CdIn2SiO6 (space group R-3) by B1WC => calculated lowest direct band-gap energy E_dir 2.754 eV
CuHg2TlTe4 (space group Cm) by GGA-PBEsol => shear modulus (VRH average) 14.34 GPa, VRH-averaged elastic modulus E 38.64 GPa, Poisson's ratio (Voigt–Reuss–Hill average) 0.347, longitudinal sound velocity v_l (polycrystalline) 2.850 km/s, transverse wave speed c_T in a polycrystalline solid 1.378 km/s, Θ_D (elastic) 144.6 K
SnPtGe (space group F-43m), on the lattice of SnCoGe by r²SCAN => mean NN distance 2.551 Å, mean Pt-site bond distance (CN = 8) 2.551 Å
aluminum monoxide (AlO) (space group I4/mmm) by HSE => calculated VBM–CBM gap 3.7 eV
WV2C3 (space group Amm2) by GGA-PBEsol => incompressibility 329 GPa
GaAl2P2Sb (space group I-4m2) by GGA-PBEsol (remark: doubtful) => ε_s 13
P4SeS (space group P-1) by rSCAN => calculated lowest direct band-gap energy E_dir 0.593 eV
K3PS3 (space group R3m) by MS0 => ΔE_f -1.1 eV atom⁻¹
CuGa3As2Te2 (space group P-4m2) by r²SCAN => ΔE_f -0.4 eV atom⁻¹
Ir4P4Te3S (space group R3), -3% biaxial strain in the (0001) plane by HSE => lattice parameter a 8.117 Å, c-axis length 10.63 Å, calculated density 10.74 g/cm^3, mean NN distance 2.363 Å, shortest Ir–X distance (X in the first shell) 2.325 Å, distance from iridium to the furthest atom in its first coordination sphere 2.590 Å
KCd2BO3BrCl (space group R3), on the lattice of RbCd2BO3BrCl by GGA-PBEsol (remark: without LO-TO splitting) => highest optical phonon frequency at Γ 1222 cm⁻¹
AuS2Cl (space group C222_1) by r2SCAN+D4 (remark: doubtful) => direction-averaged optical dielectric constant 7.216, directionally averaged long-wavelength refractive index 2.686
CdCuAg4 (space group C2/m) by MS-B86bl => electronic density of states near the Fermi level (within about 0.2 eV) 0.270 states/eV per atom
MnFe2Al (space group Fm-3m), on the lattice of MnFe2Ga by HSE (remark: doubtful) => minimum optical phonon frequency ω_min at the Γ point (imaginary modes negative) -345.0 cm⁻¹
TiCo3Ga4 (space group P4/mmm) by MACE-MPA-0 (machine-learned potential) => incompressibility 155 GPa
delafossite copper aluminum oxide (space group R-3m), +0.5% biaxial strain in the (10-10) plane by GGA-PBEsol => minimum optical phonon frequency ω_min at the Γ point (imaginary modes negative) 154.6 cm⁻¹, average lattice thermal conductivity at 300 K 59.48 W/m·K, κ_lat ⊥ c at 300 K 53.09 W/m·K, phonon thermal conductivity along the c-axis at 300 K 72.27 W/m·K, directionally averaged lattice thermal conductivity at 300 K without isotope scattering 60.35 W/m·K; vs experiment: unstrained CuAlO2 (delafossite, R-3m): thermal conductivity = 3.5 W/(m K) (298 K), thermal conductivity = 3.5 W/(m K) (298 K, bulk material)
Rh2Sn3Pb (space group Fmm2), at 12 GPa by HSE => minimum optical phonon frequency ω_min at the Γ point (imaginary modes negative) 97.81 cm⁻¹
MgO2 (space group Pa-3), -1.5% biaxial strain in the (001) plane by r²SCAN => calculated lowest direct band-gap energy E_dir 4.856 eV; vs experiment: MgO2 (Pa-3): optical gap = 4.41 eV (nanostructure, UV-Vis absorption)
Sr2Zn2GeSn (space group P-6m2) by PBEsol+D3(BJ) => electronic density of states near the Fermi level (within about 0.2 eV) 0.282 states/eV per atom
MgTi2Mo (space group P4/mmm) by PET-OMat-S (machine-learned potential) => incompressibility 85 GPa
ZnCd2STe2 (space group I-4m2) by GGA-PBEsol => mean atomic volume 29 Å3/atom
Cd5Sn3Se8 (space group R-3m), -3% biaxial strain in the (0001) plane by r²SCAN => calculated VBM–CBM gap 0.0 eV
BaCaAu2Zn2 (space group C2/m) by vdW-DF3-opt1 => electronic density of states near the Fermi level (within about 0.4 eV) 0.578 states/eV per atom
Pb3CdS2Se2 (space group R3m), +1.2% shear strain between [11-20] and [1-100] by HSE => calculated VBM–CBM gap 1.0 eV